{"formula": "GaAl₃P₃Sb", "sg": "Cm, #8", "case": "at a pressure of 1 GPa", "xc": "PBEsol", "volume [Å³/atom]": 22.0}
{"formula": "Cu₃AsSe₃S", "sg": "R3m, #160", "xc": "PET-OMat-S (machine-learned potential)", "E_form [eV per atom]": -0.16}
{"formula": "RbTcF₆", "sg": "Fm-3m, #225", "xc": "r2SCAN", "a [Å]": 9.354, "crystal density [g/cm3]": 2.413, "mean nearest-neighbor separation [Å]": 1.991}
{"formula": "MnPd₂Pb", "sg": "Fm-3m, #225", "case": "+1.2% biaxial strain parallel to (001)", "xc": "PBEsol", "density of states N(E) averaged over approximately EF ± 0.2 eV [states/eV per atom]": 0.498, "Fermi velocity averaged over the Fermi surface [10⁵ m/s]": 6.077, "near-EF spin polarization [%]": -9.41, "largest atomic spin magnetic moment [μB]": 4.030, "E(ε) − E(0) [meV per atom]": 0.470, "average in-plane stress (σxx + σyy)/2 (tensile > 0) [GPa]": 0.373}
{"formula": "Be₄SeO₇", "sg": "F-43m, #216", "xc": "GW (G0W0 from HSE06)", "calculated Eg^dir [eV]": 3.338}
{"formula": "Sr₄PdPt₃As₄", "sg": "C2, #5", "xc": "PBEsol", "bulk modulus B [GPa]": 85}
{"formula": "Ru₂Ge₃", "sg": "P-4c2, #116", "case": "-1.5% biaxial strain parallel to (001)", "xc": "PET-OMat-S (machine-learned potential)", "remark": "without LO-TO splitting", "ω_max(Γ) [cm^-1]": 323}
{"formula": "tetragonal SiS2", "sg": "I-42d", "xc": "PBEsol on HSE06 bands+SOC", "isotropic average of the electron mobility at T = 300 K [cm²/(V s)]": 131.1, "electron mobility perpendicular to the c axis at 300 K [cm²/(V s)]": 119.1, "electron mobility parallel to c at 300 K [cm²/(V s)]": 155.0, "300 K electron mobility averaged within the strain plane [cm²/(V s)]": 137.1, "μe,⊥(300 K) along the strain-plane normal [cm²/(V s)]": 119.1, "isotropically averaged hole mobility (T = 300 K) [cm²/(V s)]": 23.02}
{"formula": "LiAg₃TiSe₄", "sg": "P-43m, #215", "xc": "LDA+U", "remark": "without LO-TO splitting", "ω_max(Γ) [cm^-1]": 294}
{"formula": "Cu₂ZnIn₂Se₅", "sg": "Cm, #8", "xc": "PBEsol", "volume [Å³/atom]": 23.7}
{"formula": "ordered Si₀.₅Ge₀.₅", "sg": "Imm2, #44", "case": "-2.4% biaxial strain parallel to (001)", "xc": "r2SCAN", "longest Ge–X distance (X = first-shell neighbor) [Å]": 2.455, "ε⊥ (normal to the (001) plane) [%]": 1.671}
{"formula": "AgGaSe2", "sg": "P-4m2", "case": "+1.6% uniaxial strain along [110]", "xc": "GW (G0W0 from r2SCAN)", "calculated Eg^dir [eV]": 0.802, "experiment": "unstrained AgGaSe2 (chalcopyrite, I-42d): band gap 1.8 eV (298 K)"}
{"formula": "MgLa₂TlN", "sg": "P4/mmm, #123", "xc": "r2SCAN-L", "density of states N(E) averaged over approximately EF ± 0.2 eV [states/eV per atom]": 0.321}
{"formula": "MoCu₂", "sg": "R-3m, #166", "xc": "PET-MAD-S 1.6 (machine-learned potential)", "elastic constant C11 [GPa]": 208.2, "elastic constant C12 [GPa]": 212.8, "elastic constant C13 [GPa]": 87.48, "elastic constant C33 [GPa]": 281.6, "elastic constant C44 [GPa]": 37.12}
{"formula": "ordered Sn₀.₇₅Ge₀.₂₅S₂", "sg": "P1, #1", "xc": "HSE06", "calculated VBM–CBM gap [eV]": 3.00}
{"formula": "Mg₂Zn₂S₃Te", "sg": "Amm2, #38", "case": "under uniaxial strain of -3.6% in the [010] direction", "xc": "r2SCAN+D3(BJ)", "volume [Å³/atom]": 22.7}
{"formula": "Co₃NiMn₄", "sg": "Im-3m, #229", "xc": "HSE06", "E_form [eV per atom]": -0.12}
{"formula": "TaNbMoSi₆", "sg": "P2, #3", "xc": "BEEF-vdW", "calculated VBM–CBM gap [eV]": 0.00}
{"formula": "Na2Li4AsSb", "sg": "Pmm2", "xc": "PBEsol", "softest optical mode frequency at q = 0 (negative if unstable) [cm^-1]": 77.02}
{"formula": "PbCd₂SeTe₂", "sg": "Cm, #8", "case": "under uniaxial strain of +0.75% in the [010] direction", "xc": "HSEsol", "calculated Eg^dir [eV]": 2.052}
{"formula": "CaAgSCl", "sg": "R3m, #160", "xc": "r2SCAN+rVV10", "remark": "doubtful", "directionally averaged hole effective mass (harmonic mean) [mₑ]": 0.942}
{"formula": "SrCa₃Ag₆In₂", "sg": "Pm, #6", "xc": "GAM", "calculated VBM–CBM gap [eV]": 0.00}
{"formula": "Cs₄AgI₃", "sg": "Cmmm, #65", "xc": "HSE06", "calculated Eg^dir [eV]": 2.622}
{"formula": "AgGaSSe", "sg": "C2/m, #12", "xc": "r2SCAN+rVV10", "crystal density [g/cm3]": 5.158, "mean nearest-neighbor separation [Å]": 2.466, "a [Å]": 9.083, "b lattice parameter [Å]": 3.481, "unit-cell parameter c [Å]": 12.12, "interaxial angle β in the conventional cell [degrees]": 104.1}
{"formula": "MgCd₄SSe₄", "sg": "Imm2, #44", "xc": "PBEsol", "bulk modulus B [GPa]": 53}
{"formula": "Ba3Y2S6", "sg": "I4/mmm", "xc": "PBEsol", "directionally averaged hole effective mass (harmonic mean) [mₑ]": 0.666}
{"formula": "TiMoCu", "sg": "P4/nmm, #129", "xc": "vdW-DF2", "density of states N(E) averaged over approximately EF ± 0.2 eV [states/eV per atom]": 0.592}
{"formula": "alpha-TeO2", "sg": "P41212", "case": "-1% biaxial strain in the (110) plane", "xc": "PBEsol", "remark": "without LO-TO splitting", "ω_max(Γ) [cm^-1]": 721, "experiment": "TeO2 (P41212): highest zone-centre phonon 786 cm⁻¹ (at 85 K, by Raman scattering, on a single crystal)"}
{"formula": "Ni₂As", "sg": "Fm-3m, #225", "xc": "MACE-MPA-0 (machine-learned potential)", "shear modulus (VRH average) [GPa]": 34.99, "Young's modulus (Voigt–Reuss–Hill average) [GPa]": 97.53, "elastic constant C11 [GPa]": 175.8, "elastic constant C12 [GPa]": 141.7, "elastic constant C44 [GPa]": 56.28, "Poisson's ratio (Voigt–Reuss–Hill average)": 0.394}
{"formula": "NiAl₄Ga", "sg": "P4/mmm, #123", "xc": "TM", "E_form [eV per atom]": -0.19}
{"formula": "Hf₂AgNi", "sg": "Amm2, #38", "xc": "r2SCAN", "density of states N(E) averaged over approximately EF ± 0.2 eV [states/eV per atom]": 1.007, "Fermi velocity averaged over the Fermi surface [10⁵ m/s]": 2.433, "direction-averaged Drude plasma frequency [eV]": 3.388, "product of resistivity and electron mean free path, averaged over directions [10⁻¹⁶ Ω m²]": 12.40}
{"formula": "LaPd₄Zn₂", "sg": "I4/mmm, #139", "xc": "LDA", "density of states N(E) averaged over approximately EF ± 0.2 eV [states/eV per atom]": 0.396}